| formula | space group | theory | index of refraction | double refraction | measured |
|---|---|---|---|---|---|
| kyawthuite (BiSbO4) | - | r2SCAN, of the electrons alone, at long wavelengths | 2.235 | 0.104 | - |
| Ca2BN5 | R-3m, #166 | r2SCAN, of the electrons alone | 1.797 | 0.348 | - |
| alpha-CrSr2O4 | I4/mmm, #139 | PBE+U, of the electrons alone, at long wavelengths | 2.449 | 0.162 | - |
| HfSiO4 | I41/amd, #141 | r2SCAN, of the electrons alone | 1.924 | 0.054 | - |
| Sn2CsI5 | Cmmm, #65 | r2SCAN, of the electrons alone, at long wavelengths | 2.902 | 0.617 | - |
| BN | R3m, #160 | r2SCAN, of the electrons alone | 2.112 | 0.032 | BN (hexagonal layered (hBN), P63/mmc): size of the birefringence = 0.9 (single crystal, at 250 nm, optically negative, imaging spectroscopic ellipsometry); BN (phase not stated): refractive index = 2.117 (at 589 nm, cation coordination 4, mean if anisotropic) |
| ScKP2O7 | P312, #149 | r2SCAN, of the electrons alone | 1.651 | 0.015 | - |
| CaBr2 | C2/c, #15 | r2SCAN, of the electrons alone | 1.717 | 0.047 | - |
| KN3 | C2/m, #12 | r2SCAN, of the electrons alone | 1.556 | 0.391 | KN3 (I4/mcm): size of the birefringence = 0.14 (at 589 nm, approximate value) |
| Sr4Fe3ZrO12 | R-3 | PBEsol+U, of the electrons alone, at long wavelengths | 3.271 | 0.005 | - |
| Li4BN5 | P4/mmm, #123 | r2SCAN, of the electrons alone | 1.697 | 0.456 | - |
| rhombohedral CsGeI3 | - | r2SCAN, of the electrons alone, at long wavelengths | 2.611 | 0.021 | - |
| NaAcO2 | I41/amd | r2SCAN, of the electrons alone, at long wavelengths | 1.869 | 0.043 | - |
| RuSi4P4 | P1, #1 | r2SCAN, of the electrons alone, at long wavelengths | 3.670 | 0.101 | - |
| SbTeI | P3m1, #156 | r2SCAN, of the electrons alone | 3.589 | 0.970 | - |